Calculations on magnesium orthosilicate (#164) (+2.4% [1-100] uniaxial strain) with HSE06 yield a calculated band gap of 6.59 eV. Experimentally, unstrained Mg2SiO4 (forsterite, olivine, Pnma) has a band gap of 8.8 eV (approximate). With HSE06, we obtain for NbMoCN (#160) (at 5 GPa) a calculated band gap of 0.00 eV. Calculations on SrN6 (#70) with RS-DDH yield a calculated band gap of 6.55 eV. Calculations on Cs2PtF4Cl2 (#139) (+2% [001] uniaxial strain) with HSE06 yield a calculated band gap of 3.64 eV. With HSE06+D3(BJ), we obtain for SnZr3S8 (#12) a calculated band gap of 0.71 eV. With r²SCAN, we obtain for TaWMoAs3 (#146) a calculated band gap of 0.00 eV. Calculations on ScNbSn (#129) with r²SCAN yield a calculated band gap of 0.00 eV. With HSE06, we obtain for LaTiPt2Zn (#119) (ε_biax = +1.5% in the (100) plane) a calculated band gap of 0.00 eV. Calculations on AlBP2 (#160) with B3LYP yield a calculated band gap of 1.93 eV. With HSE06, we obtain for lithia (#62) a calculated band gap of 7.41 eV. As measured, Li2O (Fm-3m) has a band gap of 8.0 eV. Calculations on ZrTe (P4/nmm) with HSE06+D3(BJ) yield a calculated band gap of 0.00 eV. With LDA, we obtain for TiNbNi (#46) a calculated band gap of 0.00 eV. With HSE06, we obtain for SrRuSn3 (#107) a calculated band gap of 0.00 eV. Calculations on InAl2N3 (Cc) with HSE06 yield a calculated band gap of 3.23 eV. With HSE06, we obtain for Mg3BeC8 (#71) a calculated band gap of 3.50 eV. Calculations on AlBN2 (Pmn21) (at 8 GPa) with r²SCAN yield a calculated band gap of 4.89 eV. Calculations on In2AlGaAs2Sb2 (#6) (ε_biax = +1.5% in the (001) plane) with GW (G0W0@r2SCAN) yield a calculated band gap of 0.48 eV. With HSE06, we obtain for ZrNi6P4 (#187) a calculated band gap of 0.00 eV. With HSE06, we obtain for cinnabar (mercuric sulfide) a calculated band gap of 2.17 eV. Experimentally, HgS (P3221) has a band gap of 2.1 eV (red form). Calculations on BaPb2V6O18 (#5) (under +3% shear between [001] and [010]) with r²SCAN yield a calculated band gap of 2.84 eV. With r²SCAN, we obtain for SrLaCu2As2 (#164) (using the SrLaPt2As2 cell parameters) a calculated band gap of 0.00 eV. Calculations on Pt2PdZn4 (#139) with GGA-PBEsol yield a calculated band gap of 0.00 eV. Calculations on indium niobate (#13) (at 2 GPa) with MGGAC yield a calculated band gap of 4.12 eV. Calculations on SrCaBi4O8 (#8) (ε_biax = +1.2% in the (100) plane) with LDA yield a calculated band gap of 2.50 eV.